Calculated properties

Formula	Space group	Case	Theory	Remark	Result	measured
rubidium bromide	#221	+2.25% shear strain between [001] and [110]	MACE-MPA-0 (machine-learned potential)	-	ΔE vs. the undeformed cell 0.340 meV/atom; tangential stress 0.133 GPa	-
HfS4Sn	#156	+1.5% shear strain between [1-100] and [11-20]	HSE06@PBE	-	calculated band gap E_g 1.94 eV	-
ordered Hf0.5Zr0.5N	#123	+0.8% biaxial strain in the (001) plane	DFT-PBEsol	-	ε_zz (z normal to the (001) plane) -0.342 %	-
Fe3GaSc2	#194	-	DFT-PBE	-	formation energy from the elements -0.36 eV per atom	-
ordered MoS1.5Se0.5	#156	-1% uniaxial strain along [0001]	PBE0@PBE	-	calculated minimum direct band gap 2.461 eV	-
AlGaO3	#8	-	mBJ	-	calculated minimum direct band gap 5.144 eV	AlGaO3 (alloy, R-3c): band gap = 6.45 eV (film, XPS energy-loss onset)
ordered Si0.5Ge0.5	#51	-3% biaxial strain in the (100) plane	rSCAN	-	atomic volume 20.5 A^3/atom	-
Cd2Mg2Se3Te	#8	-	LAK	doubtful	m_h* (harmonic average over directions) 0.599 m0	-
ordered CdTe0.75S0.25	#8	-	DFT (r2SCAN)	-	atomic volume 32.6 A^3/atom	-
NaAlSi	P4/nmm	on the lattice of NaAlGe	DFT-PBEsol	doubtful	near-Fermi-level density of states (DOS, window half-width ≈ 0.2 eV) 0.136 states/eV per atom	-
AlB7N8	#35	-	HSE06@PBE	-	calculated minimum direct band gap 5.301 eV	-
Al4NiPt3	#146	-	DFT (LDA)	doubtful	near-Fermi-level density of states (DOS, window half-width ≈ 0.2 eV) 0.192 states/eV per atom	-
Heusler InMgNi2	#225	-	DFT (r2SCAN)	-	near-Fermi-level density of states (DOS, window half-width ≈ 0.2 eV) 0.574 states/eV per atom; mean magnitude of the group velocity on the Fermi surface 5.923 10⁵ m/s	-
Mo2W	#164	+1.2% biaxial strain in the (0001) plane	AM05	-	calculated band gap E_g 0.00 eV	-
FeInNP	#25	-	WC	-	near-Fermi-level density of states (DOS, window half-width ≈ 0.2 eV) 0.492 states/eV per atom	-
lanthanum zirconate pyrochlore	-	-3% uniaxial strain along [110], other dimensions held	PET-MAD-S 1.6 (machine-learned potential)	-	ΔE vs. the undeformed cell 11.93 meV/atom; axial stress under uniaxial loading (tensile positive) -9.155 GPa	-
SSeSn	-	2D sheet, -2% biaxial strain in its plane	CHGNet 0.3.0 (machine-learned potential)	without LO-TO splitting	highest optical phonon frequency at Γ 258 cm⁻¹	-
BiCu6In	#25	-	PET-MAD-S 1.6 (machine-learned potential)	-	lowest zone-centre optic mode frequency (negative when imaginary) 64.66 cm⁻¹	-
C2TiW	#25	-	DFT (LDA)	-	near-Fermi-level density of states (DOS, window half-width ≈ 0.2 eV) 0.840 states/eV per atom; mean magnitude of the group velocity on the Fermi surface 2.669 10⁵ m/s	-
ordered Hf0.75Zr0.25O2	#65	-	DFT-PBE	-	formation energy from the elements -3.37 eV per atom	-
rocksalt indium nitride	-	on the lattice of ScN	DFT-PBE	-	calculated band gap E_g 0.67 eV	unstrained InN (P63mc): band gap = 0.7 eV (approximate)
rhombohedral antimony	#166	+1% biaxial strain in the (0001) plane	PBE+D3	-	lowest zone-centre optic mode frequency (negative when imaginary) 94.34 cm⁻¹	-
ordered In0.5Ga0.5S	-	2D sheet, -2% biaxial strain in its plane	DFT-PBEsol	-	calculated minimum direct band gap 2.287 eV	-
ordered Ge0.5Si2.5N4	#82	at 12 GPa	PBE0@PBE	-	calculated band gap E_g 6.12 eV	-